DFT results

formula; space group; system; experiment; functional; remark; result
Al6Ga3InSc2P12; No. 1; -; -; HSE06; doubtful: it includes the strain energy of another functional's geometry; energy of mixing ΔE_mix (reference states: InGaAl2P4 and ScGaAl2P4, both in space group Pm) 0.201 meV per atom
L12 Co3Ta; No. 221; (111)-oriented surface, slab thickness = 6.2 Å; -; WC; doubtful: it includes the strain energy of another functional's geometry; surface energy γ 3.1 J/m²
HfSTe; -; 2D sheet; -; HSE06; doubtful: the result may owe much to the strain of another method's geometry; ionization potential (IP) 4.7 eV
hcp Sc; P63/mmc; -; band gap 0 eV (a metal, no gap); TPSS; -; calculated band gap 0.0 eV
α-hafnium; -; (10-10)-oriented surface, slab thickness = 13.7 Å; -; PBE; -; D(E) averaged from about 0.2 eV below to about 0.2 eV above E_F 1.172 states/eV per atom
anatase hafnium dioxide; -; (001)-oriented surface, slab thickness = 13.1 Å; HfO2 (phase not stated): electron affinity 2.7 eV; RPBE; -; electron affinity (EA) 2.1 eV
dibarium nitride (Ba2N); No. 166; (11-20)-oriented surface, slab thickness = 6.0 Å; bulk Ba2N (R-3m): band gap 0 eV (metallic, no gap); PBEsol; -; calculated band gap 0.0 eV
Sn2Zr2S5Se3; No. 8; neutral Se on the Sn site (next to 4 S and 2 Se), 24-atom supercell, referenced to the pure elements; -; SCAN; doubtful: it includes the strain energy of another functional's geometry; E_form 1.9 eV
ordered Sn0.5Si0.5O2; No. 113; (100)-oriented surface, slab thickness = 8.9 Å; -; HSE06@PBE; -; calculated smallest direct gap 3.758 eV
Hf2Ta3C5; No. 8; -; -; PBEsol; -; "D_calc 13.37 g/cm³; average nearest-neighbor distance ⟨d_NN⟩ 2.220 Å; lattice parameter a 12.74 Å; cell parameter along the b axis 3.090 Å; c-axis lattice parameter 6.063 Å; β angle of the conventional unit cell 92.60 degrees"
Ge2TeSe; Pmc21; sheet, 3 layers; -; vdW-DF-cx; doubtful; ionization potential (IP) 4.2 eV
Ga5PAs2Sb2; No. 44; (100)-oriented surface, slab thickness = 8.3 Å; -; RPBE+D3; doubtful: it includes the strain energy of another functional's geometry; surface energy γ 0.7 J/m²
β-gallium(II) selenide; -; 2D sheet, 2-layer stack; GaSe (phase not stated): ionisation energy 5.4 eV; PBE+D3; -; ionization potential (IP) 5.4 eV
Cu4Ag3Pt; No. 8; -; -; PBEsol; -; "lattice parameter a 4.729 Å; cell parameter along the b axis 2.719 Å; c-axis lattice parameter 17.42 Å; D_calc 11.51 g/cm³; average nearest-neighbor distance ⟨d_NN⟩ 2.588 Å; average distance from Pt to its 12 nearest neighbors 2.735 Å"
thallium trifluoride (TlF3); No. 167; -; TlF3 (orthorhombic, Pnma): density 8.65 g/cm³; PBE; -; "D_calc 6.222 g/cm³; average nearest-neighbor distance ⟨d_NN⟩ 2.200 Å; lattice parameter a 5.608 Å; c-axis lattice parameter 15.37 Å; average distance from Tl to its 6 nearest neighbors 2.200 Å"
zinc-blende Si0.5Ge0.5; No. 216; -; -; r²SCAN; -; cell volume per atom 21 Å^3/atom